Computed values

hexagonal zinc telluride (P63mc), biaxially strained by +2.4% in the (10-10) plane
functional: r²SCAN
volume: 29.5 Å³ per atom
lab value: unstrained ZnTe (P63mc): volume 27.59 Å³/atom (diffraction)

Hf2TiSiO8 (I-4m2), at 3 GPa
functional: PBEsol
volume: 11.3 Å³ per atom

Hg2GeTe4 (I-4), +2.25% shear strain between [001] and [100]
functional: r²SCAN
lowest optical phonon at the zone centre (negative if imaginary): 32.23 cm⁻¹

LaAuInGa2 (C2)
functional: PBEsol
volume: 21.6 Å³ per atom

CdZrGeO5 (C2/c)
functional: r²SCAN
formation energy: -2.38 eV per atom

CsLiTeBr5Cl (P1)
functional: r²SCAN
highest zone-centre vibration of the computed cell: 269.6 cm⁻¹
energy of mixing from CsLiTeCl6 and CsLiTeBr6 in the P312 structure: -0.923 meV/atom

Ca3Zn2P4 (C2/m)
functional: r²SCAN
density: 3.408 g/cm³
mean distance to the nearest neighbour: 2.557 Å
lattice constant a: 15.06 Å
lattice constant b: 4.042 Å
lattice constant c: 6.516 Å
β of the conventional cell: 112.9 °

Ta2WRu (F-43m)
functional: r²SCAN
elastic constant C44: 98.07 GPa
Poisson's ratio (Hill average): 0.314
longitudinal speed of sound in a polycrystal: 4.989 km/s
transverse speed of sound in a polycrystal: 2.598 km/s
elastic Debye temperature: 342.0 K

GaAl3N3As (P3m1), biaxially strained by -1.6% in the (0001) plane
functional: PBEsol
calculated band gap: 0.00 eV

ordered SnSe0.5S1.5 (R-3m), biaxially strained by -2.4% in the (0001) plane
functional: PBEsol
remark: doubtful
static dielectric constant: 14.6

Li2MgZn (Fm-3m)
functional: HSE06
volume: 17.1 Å³ per atom

KRbLi2Cd2O4 (Cm)
functional: MACE-MPA-0 (machine-learned potential)
transverse speed of sound in a polycrystal: 2.385 km/s
elastic Debye temperature: 315.6 K

hexagonal lanthanum oxide (P-3m1), ε_[11-20] = +1.5%, uniaxial
functional: DD-RSH-CAM
calculated band gap: 6.42 eV
lab value: unstrained La2O3 (P-3m1): band gap 5.34 eV (optical spectra)

Co2B (I4/mcm)
functional: LDA
magnetic moment: 0.47 μB per atom
lab value: saturation moment per atom 0.5222 μB (single crystal, easy-axis spontaneous magnetization from Arrott-Belov plots)

KAuICl (R3m)
functional: PBEsol
hole mass (harmonic mean over directions): 1.501 m_e
elastic constant C11: 8.51 GPa
elastic constant C12: 6.79 GPa
elastic constant C13: 8.48 GPa
elastic constant C33: 21.38 GPa

Zn2SCl2 (P-3m1)
functional: optB88-vdW
remark: without LO-TO splitting
highest zone-center phonon: 277 cm⁻¹

wurtzite cadmium selenide (P63mc), biaxially strained by +1.6% in the (11-20) plane
functional: B3PW91
calculated smallest direct gap: 1.519 eV
lab value: unstrained CdSe (α, P63mc): band gap 1.74 eV (298 K)

Nb4Au3 (P6/mmm)
functional: PBEsol+SOC
calculated band gap: 0.00 eV

NiAl4Si (P4/mmm)
functional: HSE06
volume: 16.3 Å³ per atom

Cd2Si (Fm-3m)
functional: PBEsol
density of states within about 0.2 eV of the Fermi level: 0.231 states/eV per atom
mean Fermi velocity: 9.388 10⁵ m/s
shear modulus (Hill average): 17.48 GPa
Young's modulus (Hill average): 48.02 GPa
elastic constant C11: 84.53 GPa
elastic constant C12: 52.52 GPa

BaCaGeS4 (P21/m)
functional: HSE06
calculated band gap: 3.50 eV

Cs2K2Mg4SbAs3 (I4mm), -0.75% biaxial strain in the (001) plane
functional: HSE06
volume: 30.9 Å³ per atom

CsRbSc2O4 (P-6m2)
functional: N12
mean electronic relative permittivity: 4.238
long-wavelength refractive index (mean over directions): 2.059
birefringence (extraordinary less ordinary index): -0.132

NaBiHf2O6 (Imm2), ε_[001] = -1%, uniaxial
functional: HSE06
lowest optical phonon at the zone centre (negative if imaginary): 32.50 cm⁻¹

CsPbSb (P63mc)
functional: LDA
elastic Debye temperature: 140.2 K

Hg3ZnS3Te (R3m)
functional: HSE06
volume: 26.5 Å³ per atom

Ca2Cd2AsS2Cl (Imm2)
functional: OFR2
calculated band gap: 0.63 eV

PtSO4 (I-4)
functional: PBEsol
remark: without LO-TO splitting
highest zone-center phonon: 1046 cm⁻¹

Cu2ZnZrSe4 (I-42m)
functional: MACE-MPA-0 (machine-learned potential)
shear modulus (Hill average): 9.58 GPa
Young's modulus (Hill average): 27.20 GPa
elastic constant C11: 66.88 GPa
elastic constant C12: 53.54 GPa
elastic constant C13: 49.05 GPa
elastic constant C33: 66.82 GPa

Mg2Si2As3P (C2)
functional: r²SCAN
bulk modulus: 70 GPa

K2Na2TiTe4 (C222), biaxially strained by +2% in the (100) plane
functional: HSE06
remark: without LO-TO splitting
highest zone-center phonon: 292 cm⁻¹

Ga4Al4TeSe7 (P3m1)
functional: r²SCAN+D3(BJ)-ATM
hole mass (harmonic mean over directions): 0.285 m_e